Formula  Symmetry  Case  Method  Remark  Result  measured
YTlSe2  R-3m  in the ScTlSe2 lattice  DFT-PBEsol  -  B_0 68 GPa  -
GeBr4  C2/c  at 8 GPa  G0W0+BSE  -  binding energy E_bind of the lowest momentum-direct exciton 0.705 eV; E_X (lowest bright state) 4.459 eV; 589 nm refractive index with excitonic contributions included 2.109  -
21R-SiC  R3m  -1% uniaxial strain along [1-100]  Tersoff (force field)  -  volume 10.3 Å³/atom  unstrained SiC (P3m1): volume 10.35 Å³/atom (diffraction)
PbGe8C  R3m  -  DFT-r2SCAN  doubtful: the k-mesh, or the interpolation on it, may be too coarse  density of states within about 0.2 eV of the Fermi energy 0.079 states/eV per atom  -
TiFe6Ge4Si2  P6/mmm  [1-100] axis strained by +3%, remaining dimensions unchanged  DFT-PBEsol  doubtful  density of states within about 0.4 eV of the Fermi energy 0.978 states/eV per atom; largest local magnetic moment (spin contribution) 1.469 μ_B; strain energy per atom 10.77 meV/atom; uniaxial stress (tension positive) 8.761 GPa  -
Ga4NP2As  Pmm2  -  DFT-r2SCAN  -  density of states within about 0.2 eV of the Fermi energy 0.014 states/eV per atom  -
Ta2MoWN2  P21/m  -  MS-PBEl  -  computed bandgap 0.00 eV  -
HgCd3Zn4Te8  R3m  shear strain of +1.2% between the [0001] and [1-100] directions  DFT-PBEsol  -  average electron effective mass 0.05 mₑ  -
BiSbAs2  R3m  -  rev-vdW-DF2  -  volume 28.2 Å³/atom  -
TcCuF6  R-3  +0.75% biaxial strain in the (0001) plane  DFT-PBEsol  -  volume 12.5 Å³/atom  -
Sm2BiO2  I4/mmm  -  DFT-HSE06  -  density of states within about 0.2 eV of the Fermi energy 0.135 states/eV per atom; spin polarization around the Fermi energy 21.05 %; largest local magnetic moment (spin contribution) 4.929 μ_B  -
CdSbO2F  P21/m  +2% strain applied along the [010] axis  HSE06+D3  -  volume 15.6 Å³/atom  -
AlGa  Amm2  -  DFT-PBEsol  -  computed bandgap 0.00 eV  -
Cr2Te2BrI  Pmm2  non-spin-polarized  HSE03  -  computed bandgap 0.00 eV  -
LaIrAl6  P4/mmm  -  r2SCAN-L  -  computed bandgap 0.00 eV  -
stannite-type copper zinc tin selenide  -  shear strain of +6.75% between the [110] and [001] directions  B3PW91  doubtful: the step to a band edge, which was taken from another method's bands, may not hold here  computed minimum vertical band gap 0.768 eV  unstrained Cu2ZnSnSe4 (kesterite, I-4): band gap 1.05 eV (direct, at zone centre, diffuse reflectance and transmission)
TaTi3O8  R-3  -  DFT-PBEsol  -  B_0 256 GPa  -
Cu2ZnSiSSe3  Cm  -  PBEsol+U+SOC  -  computed minimum vertical band gap 0.953 eV  -
Ag3AsO3  R3c  (0001) in-plane biaxial strain of +0.75%  DFT-r2SCAN  -  out-of-plane strain ε_⊥ for the (0001) orientation -0.846 %  -
NiIn4  Im-3m  -  DFT-HSE06  doubtful  density of states within about 0.2 eV of the Fermi energy 0.458 states/eV per atom  -
Mn2GeCl6  C2/m  AFM ↑↑↓↓  DFT-HSE06  -  computed bandgap 4.72 eV  -
Sr5CaO6  C2/m  (010) in-plane biaxial strain of -1%  DFT-PBEsol  -  strain energy per atom 2.227 meV/atom; average in-plane stress (tensile positive) -2.035 GPa  -
Ag2ZnBr2I2  P1  -  GFN1-xTB (tight binding)  -  lowest optical phonon frequency at Γ (imaginary shown as negative) 38.23 cm⁻¹  -
YGaO3  P4mm  -  r2SCAN+D3(BJ)  -  volume 12.3 Å³/atom  -
CrRu2MgZn  Pmmn  (100) in-plane biaxial strain of +2.25%  MS-B86bl  -  density of states within about 0.4 eV of the Fermi energy 0.689 states/eV per atom  -
Cu3Ni3Cd2  Pmmm  in the Pt3Ni3Cd2 lattice  MACE-MPA-0 (machine-learned potential)  -  Hill-averaged shear modulus G_H 35.87 GPa; Hill-averaged Young's modulus 92.16 GPa; VRH Poisson's ratio 0.285; aggregate compressional wave velocity V_P 3.804 km s⁻¹; polycrystalline transverse sound velocity 2.087 km s⁻¹; Θ_D (elastic) 281.4 K  -
CuAl2AsSe2  I-4m2  -  MS-B86bl  -  computed minimum vertical band gap 1.002 eV  -
Mg14Si5O24  Pbam  (001) in-plane biaxial strain of +2%  DFT-PBEsol  -  strain energy per atom 7.705 meV/atom; average in-plane stress (tensile positive) 6.106 GPa  -
V7Mo2  C2/m  +2.25% biaxial strain in the (100) plane, other dimensions held  PET-MAD-S 1.6 (machine-learned potential)  -  strain energy per atom 16.22 meV/atom; average in-plane stress (tensile positive) 8.343 GPa  -
wurtzite-stannite copper zinc tin sulphide  -  -  DFT-HSE06  -  computed bandgap 1.41 eV  -
In5SbSe9  P31m  -  r2SCAN+D3(BJ)  -  hole effective mass m_h* harmonically averaged over directions 0.862 mₑ  -
Ni2Au2In3Sn  Pmm2  -  SOGGA  -  computed bandgap 0.00 eV  -